compound  symmetry  system  functional  remark  result  lab value
tetragonal AlIn₂Sc  I4̄m2, no. 119  -  DFT-HSE06  -  density of states within about 0.2 eV of the Fermi level 0.454 states/eV per atom; mean Fermi velocity 7.994 10⁵ m/s; shear modulus (Hill average) 47.79 GPa; Young's modulus (Hill average) 117.2 GPa; elastic constant C11 125.5 GPa; elastic constant C12 52.51 GPa  -
TiNi2  Fd-3m  -1.6% uniaxial strain along [001]  DFT (LDA)  -  volume 11.6 Å³/atom  -
orthorhombic CsCuS  Cmcm, no. 63  -  DFT-r2SCAN  without LO-TO splitting  highest zone-center phonon 418 cm-1  -
BaRh2GaAs  I4mm  +1% biaxial strain in the (100) plane  SevenNet-0 (machine-learned potential)  without LO-TO splitting  highest zone-center phonon 224 cm-1  -
AuNCO  Cmcm  -  r²SCAN+D3(BJ)  without LO-TO splitting  highest zone-center phonon 2197 cm-1  -
rhombohedral Al₅P₃Sb₂  R3m, no. 160  -  r²SCAN50  -  volume 23.2 Å³/atom  -
orthorhombic BaCaMgTe₃  Cmcm, no. 63  -  GLLB-SC  -  electron effective mass 0.43 m_e  -
monoclinic Pd₃PtSn₄  Pm, no. 6  -  HSE12s+SOC  -  density of states within about 0.2 eV of the Fermi level 0.228 states/eV per atom  -
orthorhombic Ni₅Ti  Cmmm, no. 65  -2% uniaxial strain along [001]  DFT-HSE06  -  volume 11.0 Å³/atom  -
cubic HgK₂Se  Fm3̄m, no. 225  -  WC  -  electron effective mass 0.37 m_e  -
monoclinic AgLiO₄Rb₂Th  Cm, no. 8  -  r²SCAN+D3(BJ)  -  highest zone-centre vibration of the computed cell 618.0 cm⁻¹  -
Ru6AlSi  P4/mmm  -  DFT-PBEsol  -  lowest optical phonon at the zone centre (negative if imaginary) -55.03 cm⁻¹  -
cubic barium aluminum tantalate (Ba₂AlTaO₆)  Fm3̄m, no. 225  -  DFT-r2SCAN  -  lowest optical phonon at the zone centre (negative if imaginary) 140.8 cm⁻¹; mean lattice thermal conductivity at 300 K 8.635 W/(m K); mean lattice thermal conductivity at 300 K with a single isotope of each element 8.673 W/(m K)  -
orthorhombic Ba₄S₂SeTe  Pmmm, no. 47  +1% uniaxial strain along [001]  DFT-r2SCAN  -  lowest optical phonon at the zone centre (negative if imaginary) 39.97 cm⁻¹; mean electronic relative permittivity 4.727; long-wavelength refractive index (mean over directions) 2.174  -
orthorhombic InPt₂Zr  Pmmm, no. 47  -  HISS  -  density of states within about 0.2 eV of the Fermi level 0.377 states/eV per atom; mean Fermi velocity 5.650 10⁵ m/s  -
monoclinic Al₄NbRh₂Ru₄Ti  C2/m, no. 12  -  vdW-DF-cx  -  density of states within about 0.4 eV of the Fermi level 0.310 states/eV per atom  -
wurtzite GaN  P63mc  +2.25% shear strain between [11-20] and [1-100]  PET-OMAD-S+D3(BJ) (machine-learned potential)  -  energy relative to the unstrained cell 1.808 meV/atom; shear stress 2.282 GPa  -
tetragonal B₂NPt₂Sr  I4/mmm, no. 139  at 5 GPa  DFT-HSE06  -  calculated band gap 0.00 eV  -
ilmenite-type sodium niobium oxide  R3̄, no. 148  -  DFT-HSE06  -  calculated band gap 5.66 eV  NaNbO3 (Pbcm): optical gap 3.5 eV (at an unstated temperature, by electron energy-loss spectroscopy, on a polycrystal)
orthorhombic Mo₂Si₆W  C222, no. 21  -  PET-MAD-S 1.6 (machine-learned potential)  -  formation energy -0.36 eV/atom  -
triclinic Hg₂Mg₄S₃Te₃  P1, no. 1  -  PBEsol+D3  -  volume 27.3 Å³/atom  -
CdHgIn2F10  P-1  on the lattice of ZnHgIn2F10  DFT-PBEsol  -  mean electronic relative permittivity 2.692; long-wavelength refractive index (mean over directions) 1.641  -
orthorhombic AgMo₃  Cmmm, no. 65  -  DFT-r2SCAN  -  bulk modulus 212 GPa  -
rhombohedral O₆SeTe  R3̄, no. 148  +1.2% uniaxial strain along [0001]  TASK  -  calculated smallest direct gap 1.810 eV  -
α-cristobalite silicon dioxide  -  +2% biaxial strain in the (110) plane  DFT-r2SCAN  -  lowest optical phonon at the zone centre (negative if imaginary) 30.84 cm⁻¹  -
cubic Cl₆CsMg₂Rb  Fm3̄m, no. 225  -  DFT-r2SCAN  -  mean electronic relative permittivity 2.784; long-wavelength refractive index (mean over directions) 1.669; birefringence (extraordinary less ordinary index) 0.000  -
triclinic Br₃ClCsCu₂Tl  P1, no. 1  -  DFT-HSE06  doubtful: it relaxed to a cell whose proportions differ from the given one's by over 8%  formation energy -1.04 eV/atom  -
monoclinic BiK₂S₄Y  P2/m, no. 10  -  PET-OMAD-S (machine-learned potential)  -  formation energy -1.39 eV/atom  -
rhombohedral CIrV₂  R3m, no. 160  +0.5% uniaxial strain along [11-20]  DFT-r2SCAN  -  density of states within about 0.2 eV of the Fermi level 0.509 states/eV per atom; mean Fermi velocity 3.166 10⁵ m/s; energy relative to the unstrained cell 0.430 meV/atom; uniaxial stress, positive in tension 2.141 GPa  -
TiNiGa  P-62m  -  AM05  -  density of states within about 0.2 eV of the Fermi level 0.639 states/eV per atom  -
tetragonal LaPd₄Zn₂  I4/mmm, no. 139  -  DFT-r2SCAN  -  density 9.620 g/cm³; mean distance to the nearest neighbour 2.721 Å; lattice constant a 6.695 Å; lattice constant c 5.355 Å; mean distance from the Pd site to its 11 nearest neighbours 2.864 Å  -
tetragonal KMgSb  P4/nmm, no. 129  -  DFT-PBEsol  -  density 3.274 g/cm³; mean distance to the nearest neighbour 3.141 Å; lattice constant a 4.782 Å; lattice constant c 8.213 Å; mean distance from the Mg site to its 4 nearest neighbours 2.915 Å  a = 4.812, c = 8.202 Å